Calculated properties

At the r2SCAN+D4 level, ClF5H4 in P1, no. 1 shows a formation energy per atom of -1.39 eV atom⁻¹.
According to linear response in PBEsol, Th2TlSb in R-3m has an electron-phonon coupling constant λ of 0.12.
According to r²SCAN, LaBi(BO3)2 in P1 has a ρ_calc of 5.93 g/cm³, an E_hull (compound itself excluded from the hull) of 36 meV atom⁻¹ and a cohesive energy of 6.19 eV atom⁻¹.
According to r²SCAN, As2S6SnTl2 in P-3, no. 147 has an effective mass of electrons of 0.40 mₑ.
According to r²SCAN, KSe2W in P-1, no. 2 (remark: without LO-TO splitting) has a highest-frequency Γ mode without LO–TO splitting of 298 cm⁻¹.
According to GGA-PBE, Ac2Se in P4/nmm, no. 129 has a formation energy per atom of -1.16 eV atom⁻¹.
According to r²SCAN, LiCuHfS3 in Cmc21 has a V/N of 18.7 A^3/atom.
According to HSE06, InBN2 in R-3m has a net spin moment of 0.00 μ_B/atom.
According to r²SCAN, VO2F in Pna21 has a formation energy per atom of -2.64 eV atom⁻¹.
According to r²SCAN, Li2BeH4 in Pc (no spin) has a V/N of 9.1 A^3/atom. Measurements on Li2BeH4 (P21/c) find a volume of 8.76 Å³/atom (293 K, diffraction).
At the r²SCAN level, ThCr2Si2-type BaPd2As2 in I4/mmm shows a ρ_calc of 7.80 g/cm³, an E_hull (compound itself excluded from the hull) of 25 meV atom⁻¹, a cohesive energy of 4.02 eV atom⁻¹ and a DOS at EF of 0.42 per eV per atom.
According to vdW-DF-cx, TaNbS2Cl2 in P3m1 (remark: with a line 86% as strong at 319 cm⁻¹) has a frequency of the most intense Raman mode above 50 cm⁻¹ of 332 cm⁻¹.
According to r2SCAN+rVV10, AgBaSe3Y in Cmcm, no. 63 has a net spin moment of 0.00 μ_B/atom.
According to HSE06, orthorhombic MgN2Si in Pna21, no. 33 has a calculated band gap of 5.53 eV. Experiment gives MgN2Si (Pna21) a band gap of 5.6 eV (wurtzite-type superstructure, orthorhombic, powder, X-ray absorption and emission spectroscopy).
According to r²SCAN, FePTa4 in P4/mcc, no. 124 (remark: the magnetic order is undecided) has a net spin moment of 0.00 μ_B/atom.
According to r²SCAN, BaPdP in P-6m2 has a r.m.s. velocity on the Fermi surface of 6.67 10⁵ m/s and a r2SCAN plasma frequency spread Δωp (max − min) of 4.34 eV.
According to r²SCAN, GePtSe in P213, no. 198 has a ρ_calc of 10.34 g/cm³, an E_hull (compound itself excluded from the hull) of 22 meV atom⁻¹ and a cohesive energy of 4.62 eV atom⁻¹. Experimentally, GePtSe (Pca21) has a density of 10.57 g/cm³ (X-ray density).
According to r²SCAN, P2Rh5ScY in P4/mmm, no. 123 has a ρ_calc of 8.53 g/cm³, an E_hull (compound itself excluded from the hull) of -29 meV atom⁻¹, a cohesive energy of 5.78 eV atom⁻¹ and a DOS at EF of 0.38 per eV per atom.
According to r2SCAN+rVV10, BaGe3Te4 in R-3m, no. 166 has a V/N of 30.1 A^3/atom.
At the r2SCAN+rVV10 level, BrSbTe3Zn5 in P1, no. 1 shows a ρ_calc of 5.39 g/cm³, an E_hull (compound itself excluded from the hull) of 38 meV atom⁻¹ and a cohesive energy of 2.47 eV atom⁻¹.
At the r²SCAN level, Br4ClNa5 in R-3m, no. 166 shows an ε∞ (r2SCAN) of 2.66.
At the r2SCAN+rVV10 level, PbFCl-type FIPb shows a wavenumber of the softest optical phonon of 41 cm⁻¹ and a highest phonon frequency of 334 cm⁻¹.
According to r2SCAN+rVV10, In3Lu2Sn3 in R-3m, no. 166 has a solar absorption efficiency of a flat surface of 24 %, a quasi-static Q_LSPR (−ε1/ε2) at 633 nm of 0.87, an optical reflectivity at a wavelength of 633 nm of 75 %, a luminous transmittance in daylight (10 nm film) of 19 %, an absolute reflectance anisotropy between polarizations at 633 nm of 0 points and an average interband ε2 from 800 to 2500 nm of 53.5.
According to r2SCAN+U, ilmenite-type MnSnO3 in R-3 has a minimum splitting between the top two valence bands near the VBM of 0.00 eV, a smallest principal effective mass of holes of 2.09 mₑ, a hole effective mass in the heaviest direction of 6.54 mₑ, a VB1–VB2 splitting at the VBM of 0.23 eV, an energy of the lowest opposite-spin conduction state above the conduction band minimum of 0.00 eV and an energy separation between the VBM and the opposite-spin valence band edge of 0.00 eV.
According to r²SCAN, TbBS3 in Pna21 has a formation energy per atom of -1.44 eV atom⁻¹.
According to GGA-PBEsol, CuFSbSr in P4/nmm, no. 129 has an electrical resistivity at 300 K of 39.3 μΩ-cm.
According to r2SCAN+rVV10, CaSiHF7 in Cm has a V/N of 12.0 A^3/atom.
At the PBEsol, from the optical spectrum level, SrNiCuSi in R3m (wavelength: 633, thickness: 10) shows a Drude plasma energy ħω_p of 5.05 eV.
According to r2SCAN+U, Ni3O6Te in R3, no. 146 has a net spin moment of 0.00 μ_B/atom.
At the r²SCAN level, InSnSeCl in Cmcm shows a hole effective mass in the heaviest direction of 0.70 mₑ, a VB1–VB2 splitting at the VBM of 0.64 eV, a minimum interband spacing to the next-higher band over near-edge electron states of 0.00 eV and a minimum splitting between the top two valence bands near the VBM of 0.27 eV.
According to r2SCAN+rVV10, Li4Ta2O5 in Pmma has a formation energy per atom of -2.36 eV atom⁻¹.
At the r2SCAN, of the electrons alone, at long wavelengths level, kesterite Ag2ZnGeS4 in I-4 shows a refraction index of 2.545 and a birefringence δ of 0.054.